## IrTeSe2 (P1)
r2SCAN meta-GGA results
average volume per atom: 24.5 A^3/atom

## Hf₂FePtSb₂ (I-42d)
r2SCAN meta-GGA results
average volume per atom: 19.9 A^3/atom

## KAgZnCl₄ (P2₁/m)
r2SCAN+rVV10 results
average volume per atom: 24.8 A^3/atom

## MnNb₂Te₆ (C2/m)
r2SCAN+rVV10 results
average volume per atom: 26.7 A^3/atom

## RaSe₂ (C2/c)
r2SCAN+rVV10 results
average volume per atom: 35.5 A^3/atom

## ordered Ba₀.₅Sr₀.₅Fe₂O₄ (Imm2)
r2SCAN+U results
average volume per atom: 15.0 A^3/atom
expt.: Ba0.5Sr0.5Fe2O4 (P-31m): volume 14.88 Å³/atom (diffraction)

## Cr₅Ir₆Al (Immm)
r2SCAN meta-GGA results
average volume per atom: 13.6 A^3/atom

## Li2FeIn(P2O7)2 (P1)
r2SCAN+U results
average volume per atom: 12.2 A^3/atom

## LiLa₂Te₄ (P2₁/m)
r2SCAN+rVV10 results
average volume per atom: 30.7 A^3/atom

## Ba₂P₂Se₆ (barium hexaselenodiphosphate(IV)) (R-3)
r2SCAN+rVV10 results
average volume per atom: 28.2 A^3/atom
expt.: Ba2P2Se6 (P21/c): volume 28.68 Å³/atom (diffraction)

## Na₃Sc₃VO₈ (R-3m)
r2SCAN+U results
average volume per atom: 12.1 A^3/atom

## SrYAuTe2Se (Cmcm)
r2SCAN+rVV10 results
average volume per atom: 28.1 A^3/atom